DFT results

* hexagonal WC [P-6m2]: r2SCAN, corrected for spin-orbit coupling formation energy per atom -0.2 eV atom⁻¹; vs experiment: formation enthalpy -38 kJ/mol (298 K)
* cubic Co2VGa [Fm-3m]: HSE06+D3 lattice constant a 5.669 Å; vs experiment: a = 5.782 Å (diffraction)
* monoclinic K2EuGeSe5 [P21/c]: vdW-DF3-opt2 lattice constant a 11.798 Å, b 9.885 Å, unit-cell edge length c 8.737 Å, lattice parameter β 89.58 deg
* rhombohedral Sc3CrO6 [R-3]: SCAN cell volume per atom 11 Å3/atom
* body-centered orthorhombic BeH2: MS2 C33 96.0 GPa, C44 33.8 GPa, C66 25.3 GPa
* TmAu2 [I4/mmm]: revPBE formation energy per atom -0.9 eV atom⁻¹
* LiGaS2 [Pna21]: revPBE+D3 cell volume per atom 19 Å3/atom; vs experiment: volume 20.01 Å³/atom (diffraction)
* Ag2VI3O11 [Pbca]: DFT-HSE06 computed smallest direct band-gap energy Eg,dir 2.73 eV
* ThO2 [Fm-3m]: r2SCAN+rVV10 cell volume per atom 15 Å3/atom; vs experiment: volume 14.63 Å³/atom (diffraction)
* cubic YbB6 [Pm-3m]: vdW-DF3-opt2 lattice constant a 4.102 Å; vs experiment: a = 4.147 Å (cubic, CsCl type)
* pyrope (Mg3Al2Si3O12): HSEsol (remark: without LO-TO splitting) highest phonon wavenumber at q = 0 (without LO–TO splitting) 1088 cm^-1
* ZnCr2Se4 [Fd-3m]: vdW-DF2 cell volume per atom 23 Å3/atom
* spinel ZnCr2S4 [Fd-3m]: r2SCANh computed smallest direct band-gap energy Eg,dir 1.79 eV
* Mg2Pb [Fm-3m]: DFT (LDA) C33 73.2 GPa, C44 31.1 GPa, C66 31.1 GPa; vs experiment: C44 30.9 GPa
* GdFeO3 [Pnma]: DFT-r2SCAN (remark: with HSE06's ε∞) highest phonon frequency as q → 0 including the nonanalytic term 666 cm^-1
* CoPdO2 delafossite: r2SCAN+U cell volume per atom 10 Å3/atom
* spinel Si3N4: revTPSS formation energy per atom -1.1 eV atom⁻¹; vs experiment: formation enthalpy -776 kJ/mol (powder, oxide melt drop solution calorimetry)
* orthorhombic Re3B [Cmcm]: B3LYP formation energy per atom -0.2 eV atom⁻¹
* cubic Ca3Fe2Si3O12 [Ia-3d]: DFT-HSE06 G (polycrystalline average) 87.4 GPa, orientation-averaged Young's modulus 220 GPa, isotropic Poisson's ratio 0.260, C11 281 GPa, C12 88.9 GPa, C13 88.9 GPa; vs experiment: shear modulus 90 GPa (andradite garnet), C11 289 GPa (andradite, garnet, single crystal, 298 K, 96 mol% andradite), C12 92 GPa (andradite, garnet, single crystal, 298 K, 96 mol% andradite)
* orthorhombic SrB4O7 [Pmn21]: r2SCAN+D3 formation energy per atom -2.9 eV atom⁻¹; vs experiment: formation enthalpy -3332.6 kJ/mol (orthorhombic, 298 K)
* honeycomb Na2IrO3: optB86b-vdW (remark: the same as without the splitting, since it is a metal in optB86b-vdW) highest phonon frequency as q → 0 including the nonanalytic term 531 cm^-1
* B6P [R-3m]: r2SCAN0 lattice constant a 5.960 Å, unit-cell edge length c 11.781 Å; vs experiment: a = 5.99, c = 11.84 Å (rhombohedral)
* orthorhombic Tb4GaSbS9 [Aea2]: B3LYP (remark: 4f levels left out) computed smallest direct band-gap energy Eg,dir 3.57 eV; vs experiment: band gap 2.44 eV (orthorhombic)
* hexagonal VB2: PBE0 C33 585 GPa, C44 252 GPa, C66 314 GPa